Simulation summary

InGa<sub>2</sub>N<sub>2</sub>As [Imm2], under biaxial strain of +1.5% in the (001) plane
functional: r²SCAN
unit-cell parameter a: 3.539 angstrom
b-axis length: 3.683 angstrom
cell parameter along the c axis: 14.84 angstrom
ρ: 6.133 g/cm^3
average nearest-neighbour interatomic distance: 2.113 angstrom
shortest bond length from As to its first coordination sphere: 2.371 angstrom

BN [P-6m2]
functional: r2SCAN+rVV10
mean atomic volume: 8.8 Å^3/atom
lab value: BN (F-43m): volume 5.91 Å³/atom (diffraction)

BaSrV<sub>2</sub>O<sub>7</sub> [C2]
functional: r2SCAN+D3(BJ)
static relative permittivity: 9.5

In<sub>2</sub>GaAl<sub>3</sub>Sb<sub>6</sub> [P31m]
functional: evGW0@PBEsol
calculated band gap E<sub>g</sub>: 0.98 eV

Sc4InGaC2 [P-6m2]
functional: SevenNet-l3i5 (machine-learned potential)
lowest optical phonon frequency at Γ (imaginary shown as negative): 62.00 cm^-1

Li<sub>2</sub>HfZn<sub>3</sub> [P4/mmm]
functional: HSE06
electronic DOS in a window of about ±0.4 eV centered on the Fermi energy: 0.393 states/eV per atom

Mo<sub>3</sub>Cu [Immm]
functional: MACE-MPA-0 (machine-learned potential)
G<sub>VRH</sub>: 56.64 GPa
E<sub>VRH</sub>: 155.6 GPa
polycrystalline Poisson's ratio ν (Hill average): 0.374
v<sub>L</sub> (polycrystal): 5.364 km/s
polycrystalline transverse sound velocity: 2.408 km/s
elastic Debye temperature θ<sub>D</sub>: 328.4 K

Ba<sub>2</sub>ScO<sub>3</sub>F [P4/nmm], -2.4% [001] uniaxial strain
functional: HSE06
remark: without LO-TO splitting
highest phonon wavenumber at q = 0 (without LO–TO splitting): 620 cm^-1

Au4Ca4BiSb3 [P-43m]
functional: HSE06
mean atomic volume: 26.3 Å^3/atom

AuGaSiSe<sub>4</sub> [I-4]
functional: PET-OMAD-S (machine-learned potential)
C44: 27.25 GPa
polycrystalline Poisson's ratio ν (Hill average): 0.286
v<sub>L</sub> (polycrystal): 3.306 km/s
polycrystalline transverse sound velocity: 1.809 km/s
elastic Debye temperature θ<sub>D</sub>: 207.6 K

Cd<sub>3</sub>InAlS<sub>6</sub> [R3m]
functional: r2SCAN+D3(BJ)
lowest optical phonon frequency at Γ (imaginary shown as negative): 23.53 cm^-1

Au<sub>2</sub>B [Pnnm]
functional: r2SCAN+SOC
formation energy: 0.50 eV atom⁻¹

CsYSTe [R3m]
functional: r²SCAN
static relative permittivity: 12.2

LaAuMn<sub>2</sub> [R3m]
functional: revTPSS
remark: not the ground state
net magnetization: 1.89 Bohr magnetons per atom

TiAl3-type Pd<sub>3</sub>In
functional: PBEsol
mean atomic volume: 15.6 Å^3/atom

TiSiO<sub>4</sub> [F-43m], under biaxial strain of +1.5% in the (001) plane
functional: MACE-MPA-0 (machine-learned potential)
mean atomic volume: 21.0 Å^3/atom

TaCo<sub>2</sub>B<sub>2</sub> [I4/mmm], under biaxial strain of -0.75% in the (110) plane
functional: HSE03
remark: without LO-TO splitting
highest phonon wavenumber at q = 0 (without LO–TO splitting): 677 cm^-1

MoSi2-type Ti<sub>2</sub>Pd
functional: PBEsol
C13: 128.3 GPa
C33: 193.2 GPa
C44: 92.41 GPa
polycrystalline Poisson's ratio ν (Hill average): 0.308
v<sub>L</sub> (polycrystal): 5.852 km/s
polycrystalline transverse sound velocity: 3.082 km/s

BeTe [P4<sub>2</sub>/mnm]
functional: PBEsol
polycrystalline transverse sound velocity: 2.212 km/s
elastic Debye temperature θ<sub>D</sub>: 258.1 K

Fr<sub>2</sub>AgCl<sub>5</sub> [P4/mmm]
functional: HSE06
remark: doubtful: it relaxed to a cell whose proportions differ from the given one's by over 8%
lowest optical phonon frequency at Γ (imaginary shown as negative): 23.36 cm^-1

ordered Ga<sub>0.5</sub>In<sub>0.5</sub>As<sub>0.5</sub>Sb<sub>0.5</sub> [P3m1], under biaxial strain of +1.5% in the (11-20) plane
functional: PET-MAD-S 1.6 (machine-learned potential)
strain energy: 4.006 meV atom⁻¹
average in-plane stress (tensile positive): 1.487 GPa

NaAlAsH [P6<sub>3</sub>mc], under 9 GPa
functional: r²SCAN
remark: without LO-TO splitting
highest phonon wavenumber at q = 0 (without LO–TO splitting): 1819 cm^-1

Cs<sub>6</sub>B<sub>2</sub>SO<sub>5</sub> [Pm]
functional: r²SCAN
ρ: 3.314 g/cm^3
average nearest-neighbour interatomic distance: 2.099 angstrom
unit-cell parameter a: 10.58 angstrom
b-axis length: 4.458 angstrom
cell parameter along the c axis: 10.76 angstrom
β (conventional cell): 113.2 deg

CsRb<sub>2</sub>AsF<sub>6</sub> [R3], keeping the CsRb<sub>2</sub>SbF<sub>6</sub> lattice
functional: r²SCAN
lowest optical phonon frequency at Γ (imaginary shown as negative): 54.75 cm^-1

ordered Hf<sub>0.5</sub>Zr<sub>2.5</sub>Rh<sub>2</sub>Cu [I4mm]
functional: OFR2
electronic DOS in a window of about ±0.4 eV centered on the Fermi energy: 0.825 states/eV per atom
enthalpy of mixing ΔH<sub>mix</sub> from the P4/mmm end members Hf<sub>3</sub>Rh<sub>2</sub>Cu and Zr<sub>3</sub>Rh<sub>2</sub>Cu: 3.383 meV atom⁻¹

In<sub>3</sub>AsN<sub>2</sub> [Cmc2<sub>1</sub>]
functional: LDA
remark: doubtful: it includes the strain energy of another functional's geometry
enthalpy of mixing ΔH<sub>mix</sub> from the P63mc end members InN and InAs: 74.90 meV atom⁻¹

ordered Ga<sub>0.25</sub>Al<sub>0.75</sub>P<sub>0.75</sub>Sb<sub>0.25</sub> [Cm], -3% axial strain along [010] at fixed cross-section
functional: HISS
calculated E<sub>g</sub> (direct): 1.219 eV
strain energy: 10.07 meV atom⁻¹
uniaxial tensile stress (negative in compression): -4.960 GPa

MgSc<sub>2</sub>SnO<sub>6</sub> [R3]
functional: evGW0@r2SCAN
calculated E<sub>g</sub> (direct): 6.218 eV

BePd<sub>2</sub> [I4/mmm]
functional: PBEsol
mean atomic volume: 12.1 Å^3/atom

BaCu<sub>2</sub>Te<sub>2</sub> [I4/mmm]
functional: PET-OMat-S+D3(BJ) (machine-learned potential)
remark: without LO-TO splitting
highest phonon wavenumber at q = 0 (without LO–TO splitting): 142 cm^-1

NbTiGeSi<sub>3</sub> [C2]
functional: HISS
mean atomic volume: 14.4 Å^3/atom

Mg<sub>2</sub>ZnO<sub>3</sub> [P4/nmm], -1.5% [100] uniaxial strain
functional: HSE06
calculated E<sub>g</sub> (direct): 4.901 eV